Q: What does r2SCAN give for GdSc2B6 (P6/mmm)?
A: The bulk modulus K is 180 GPa.

Q: What does r2SCAN give for orthorhombic RbRhIrF₆ (Pmmm)?
A: The max. atomic moment is 2.01 μ_B, the μ_0M_s is 0.00 T and the FM stabilisation energy against the most favourable competing order is -9 meV per magnetic atom.

Q: What does r2SCAN+U give for MnVO3(PO4) (P1)?
A: The max. atomic moment is 2.53 μ_B, the μ_0M_s is 0.00 T and the FM stabilisation energy against the most favourable competing order is -4 meV per magnetic atom.

Q: What does r2SCAN give for rhombohedral Er₂NiBi₂ (R3m)?
A: The relative mass taken up as O₂ in the first step is 2.0 %.

Q: What does r2SCAN+U+rVV10 give for CsVBr4 (P4/mbm)?
A: The magnetization M is 0.0 Bohr magnetons per atom.

Q: What does r2SCAN give for tetragonal Sr₃Si₂O₇ (I4/mmm)?
A: The magnetization M is 0.0 Bohr magnetons per atom.

Task: estimate the PBE result for cubic Nb₆SnSb (Pm-3).
Answer: ΔH_f -0.2 eV per atom

Q: What does r2SCAN+U give for MgNiCo2O4 (C2/m)?
A: The ρ_calc is 5.82 g/cm^3 and the energy relative to the most stable decomposition products is 5 meV atom⁻¹.

Q: What does r2SCAN give for rhombohedral tungsten monocarbide (WC) (R-3m)?
A: The ρ_calc is 15.63 g/cm^3, the energy relative to the most stable decomposition products is 53 meV atom⁻¹, the cohesive energy is 7.91 eV per atom and the density of states at the Fermi energy is 0.18 per eV per atom.
In the lab, WC (P-6m2) shows a cohesive energy of 376 kcal/mol. In the lab, WC (hexagonal, P-6m2) shows a density of 15.77 g/cm³ (theoretical).

Task: estimate the r2SCAN result for tetragonal CsLiMgI₄ (I-4).
Answer: magnetization M 0.0 Bohr magnetons per atom

Task: estimate the r2SCAN+U result for cubic Na₃MoF₆ (Fm-3m).
Answer: ΔH_f -2.8 eV per atom

Task: estimate the PBE result for monoclinic Ag₇Tl₃Te₄ (Pm).
Answer: magnetization M 0.0 Bohr magnetons per atom

Task: estimate the r2SCAN result for hexagonal Cs₃CoS₃ (P6₃/m).
Answer: magnetization M 0.0 Bohr magnetons per atom

Task: estimate the r2SCAN result for orthorhombic LiGaF₄ (Cmmm).
Answer: ρ_calc 4.06 g/cm^3, energy relative to the most stable decomposition products 8 meV atom⁻¹ and cohesive energy 4.33 eV per atom

Task: estimate the r2SCAN result for trigonal Li₇Sc₃Zr₃S₁₃ (P3m1).
Answer: ΔH_f -1.8 eV per atom

Q: What does r2SCAN give for cristobalite-type phosphoryl nitride (I2₁2₁2₁)?
A: The ρ_calc is 2.72 g/cm^3, the energy relative to the most stable decomposition products is -56 meV atom⁻¹ and the cohesive energy is 4.96 eV per atom.

Task: estimate the r2SCAN result for hexagonal NiGa (P6/mmm).
Answer: atomic volume 14 Å3/atom
When NiGa (Pm-3m) is measured, the volume is 12.02 Å³/atom (diffraction).

Task: estimate the r2SCAN+U+rVV10 result for monoclinic Ag₂Mn₃Cl₈ (C2/m).
Answer: calculated VBM–CBM gap 3.1 eV

Q: What does r2SCAN give for tetragonal La₂Fe₂O₃S₂ (I4/mmm)?
A: The magnetization M is 0.0 Bohr magnetons per atom.

Task: estimate the r2SCAN result for tetragonal Mn₆Au₂Sn (P4/nmm).
Answer: ΔH_f -0.2 eV per atom

Q: What does r2SCAN give for tetragonal lead(IV) fluoride (PbF₄) (P4/mbm) (no spin)?
A: The ρ_calc is 3.88 g/cm^3 and the cohesive energy is 3.26 eV per atom.
As measured, PbF4 (I4/mmm) has a density of 6.7 g/cm³ (293 K) and a cohesive energy of 3.02 eV per atom (heats of formation).

Q: What does r2SCAN give for orthorhombic K₂LiOsO₆ (Fmm2)?
A: The ρ_calc is 4.68 g/cm^3, the energy relative to the most stable decomposition products is 74 meV atom⁻¹ and the cohesive energy is 4.29 eV per atom.

Task: estimate the r2SCAN result for TmMn6Fe6 (Cm).
Answer: ρ_calc 7.69 g/cm^3, energy relative to the most stable decomposition products 60 meV atom⁻¹ and density of states at the Fermi energy 0.78 per eV per atom

Task: estimate the r2SCAN result for trigonal GdZnSn (P3m1).
Answer: atomic volume 24 Å3/atom